Computed values

We ran rev-vdW-DF2 on Mo3 S4 Se2 (space group P3m1) and found that its ΔHf is -0.67 eV atom⁻¹.
When ZrSiO4 (space group F-43m) is calculated with PBEsol, the ΔHf is -3.06 eV atom⁻¹. As measured, ZrSiO4 (phase not stated) has a formation enthalpy of -484 kcal/mol (298 K).
When Zr2Ni (space group I4/mcm) is calculated with TPSS (remark: doubtful: it includes the strain energy of another functional's geometry), the ΔHf is -0.33 eV atom⁻¹. When it is measured, the formation enthalpy is -112 kJ/mol (powder, calorimetry).
When Ca1 Li1 Sn2 (space group F-43m) is calculated with MACE-MPA-0 (machine-learned potential), the ΔHf is -0.27 eV atom⁻¹.
When Br6 Cd2 Mg1 (space group P-3m1) is calculated with WC, the ΔHf is -1.08 eV atom⁻¹.
We ran MACE-MPA-0 (machine-learned potential) on Hf5 N6 Nb1 (space group C2/m) and found that its ΔHf is -1.69 eV atom⁻¹.
We ran LDA on Mo1 Se2 Sn1 Te2 (space group P3m1) (remark: doubtful: it includes the strain energy of another functional's geometry) and found that its ΔHf is -0.19 eV atom⁻¹.
We ran WC on Au1 Rb1 Se1 (space group Cmcm) (remark: doubtful: it relaxed to a cell whose proportions differ from the given one's by over 8%) and found that its ΔHf is -0.67 eV atom⁻¹.
When Al1 As6 Ga1 In4 (space group P3m1) is calculated with RPBE (remark: doubtful: it includes the strain energy of another functional's geometry), the ΔHf is -0.26 eV atom⁻¹.
When Al2 As2 Ga1 Sb1 (space group P3m1) is calculated with PBE, the ΔHf is -0.31 eV atom⁻¹.
When ZrTaC2 (space group R-3m) is calculated with LDA (remark: doubtful: it includes the strain energy of another functional's geometry), the ΔHf is -0.89 eV atom⁻¹.
When Eu1 Ni1 Sb1 (space group Pnma) is calculated with PBE+U, the ΔHf is -0.63 eV atom⁻¹.